First-principles data

Within PET-OMat-S (machine-learned potential), In2GaAsSb2 [Pmn21] (+1.2% uniaxial strain along [100]) is found to have a volume per atom of 32.1 Å^3/atom.
Within WC, ferroelectric LiTaO3 [R3c] is found to have a volume per atom of 10.6 Å^3/atom. In the lab, it shows a volume of 10.57 Å³/atom (293 K, diffraction).
LiBS2 [P3m1] (-2% [0001] uniaxial strain) was studied in DFT-LDA, where its volume per atom equals 14.1 Å^3/atom.
MoPt5 [Cm] was studied in DFT-LDA, where its volume per atom equals 14.7 Å^3/atom.
Within DFT (PBEsol), CaFeSi2O6 [C2/c] (-2.25% uniaxial strain along [001]) is found to have a magnetic moment per atom of 0.40 Bohr magnetons per atom.
Within non-SCC DFTB (tight binding), alpha-quartz SiO2 ((0001) in-plane biaxial strain of -3%) is found to have a volume per atom of 11.6 Å^3/atom. As measured, unstrained SiO2 (P3221) has a volume of 12.55 Å³/atom (diffraction).
KMoS2 (potassium molybdenum sulfide) [P-1] (+2% [100] uniaxial strain) was studied in HSE03, where its computed Eg^dir equals 1.221 eV.
B3P2As [I-4m2] (+0.5% [100] uniaxial strain) was studied in HSE06@PBE, where its computed electronic band gap equals 1.79 eV.
Within DFT (PBEsol), ordered Ta0.2Nb0.8N [P-6m2] ((0001) in-plane biaxial strain of +0.5%) is found to have an electronic density of states near the Fermi level (within about 0.2 eV) of 0.109 states/eV per atom, an E_strained − E_unstrained of 1.185 meV atom⁻¹ and an average in-plane normal stress (+ tensile, − compressive) of 3.826 GPa.
PdFe [R-3m] was studied in EAM (force field) (remark: without LO-TO splitting), where its highest phonon wavenumber at q = 0 (without LO–TO splitting) equals 245 cm-1.
ordered In0.5Ga0.5N [P4/mmm] (at p = 5 GPa) was studied in SevenNet-l3i5 (machine-learned potential), where its volume per atom equals 11.4 Å^3/atom.
the Au-Cd-Sn compound AuCdSn2 [P-6m2] (+2.4% [11-20] uniaxial strain) was studied in DFT (PBE), where its electronic density of states near the Fermi level (within about 0.2 eV) equals 0.461 states/eV per atom, its E_strained − E_unstrained equals 1.559 meV atom⁻¹ and its uniaxial stress σ (positive in tension) equals 0.643 GPa.